Computed values

Within BEEF-vdW, SrHgSn [P6_3mc] (under uniaxial strain of -1% in the [0001] direction) is found to have a cell volume per atom of 30.9 Å³ per atom.

Within DFT-HSE06, ScPt2Ag [P4/mmm] is found to have a cell volume per atom of 16.3 Å³ per atom.

Within DFT-HSE06, LaNi3ZnAl [P2/m] is found to have a density of states N(E) averaged over approximately E_F ± 0.2 eV of 0.487 states/eV per atom.

NaCdSb [P6_3/mmc] was studied in rSCAN, where its orientationally averaged effective hole mass (harmonic average) equals 0.086 m_0.

Al4NP2Sb [P-4m2] was studied in DFT-PBEsol (remark: without LO-TO splitting), where its maximum zone-center phonon frequency (no LO-TO splitting) equals 474 cm⁻¹.

Within DFT-HSE06, AgNiP [P4/nmm] is found to have a theoretical band gap E_g of 0.00 eV.

ZrRuTe [F-43m] (+2.4% uniaxial strain along [111], other dimensions held) was studied in DFT-PBEsol, where its theoretical min. direct gap equals 0.897 eV.

Within DFT-PBEsol, Mg2ScTaO6 [R3] (+0.75% biaxial strain in the (0001) plane) is found to have a strain energy of 1.324 meV per atom and an average of the two in-plane principal stresses (tension taken as positive) of 2.565 GPa.

Pd4Ge [Cmmm] was studied in DFT-PBEsol, where its cell volume per atom equals 15.5 Å³ per atom.

Cu6AuAl [P-6m2] was studied in DFT-PBEsol, where its resistivity ρ at 300 K equals 4.9 micro-ohm cm.

Within PBEsol+D3, Li2SrO2 [P-3m1] (remark: without LO-TO splitting) is found to have a maximum zone-center phonon frequency (no LO-TO splitting) of 564 cm⁻¹.

Within SOGGA11, MoP2 [Cmc2_1] is found to have a density of states N(E) averaged over approximately E_F ± 0.2 eV of 0.171 states/eV per atom.

Within TASK, Ga2BP3 [P3m1] (under uniaxial strain of -1.2% in the [0001] direction) is found to have a theoretical band gap E_g of 1.37 eV.

wurtzite ZnO [P63mc] (-2.4% biaxial strain in the (10-10) plane) was studied in r2SCAN+D4, where its strain energy equals 7.577 meV per atom and its average of the two in-plane principal stresses (tension taken as positive) equals -4.249 GPa.

Within PET-MAD-S 1.6 (machine-learned potential), ScIrGa [P-6m2] is found to have a compression modulus of 138 GPa.

Within DFT-r2SCAN, VIrCo [P6_3/mmc] is found to have a density of states N(E) averaged over approximately E_F ± 0.2 eV of 0.658 states/eV per atom.

ordered In0.8Al0.2N [Imm2] (+2.4% axial strain along [010] at fixed cross-section) was studied in DFT-HSE06, where its theoretical band gap E_g equals 0.95 eV.

Mo2IrSi3 [P4/mmm] was studied in AM05, where its cell volume per atom equals 13.4 Å³ per atom.

BaTaNbF6 [P312] was studied in DFT-r2SCAN, where its cell volume per atom equals 15.0 Å³ per atom.

InGaAl2N4 [P-42m] (biaxially strained by +2.4% in the (110) plane) was studied in DFT-PBEsol (remark: without LO-TO splitting), where its maximum zone-center phonon frequency (no LO-TO splitting) equals 644 cm⁻¹.

Within LAK, KYO2 [P6_3/mmc] is found to have a theoretical min. direct gap of 4.870 eV.

Within DFT-HSE06, SrGe2S3 [P-3m1] is found to have a theoretical min. direct gap of 1.452 eV and an orientationally averaged effective hole mass (harmonic average) of 0.283 m_0.

WO3 [Pbcn] (at 12 GPa) was studied in DFT-PBEsol, where its cell volume per atom equals 11.7 Å³ per atom. In experiments on WO3 (P21/c) at ambient pressure, the volume is 13.22 Å³/atom (diffraction).

Within MACE-MPA-0 (machine-learned potential), Ca3Pd2Au [P4/mmm] is found to have a polycrystalline shear modulus in the Voigt-Reuss-Hill approximation of 21.95 GPa, a VRH-averaged elastic modulus E of 57.83 GPa, an elastic constant C11 of 79.33 GPa, an elastic constant C12 of 41.34 GPa, an elastic constant C13 of 39.61 GPa and an elastic constant C33 of 75.41 GPa.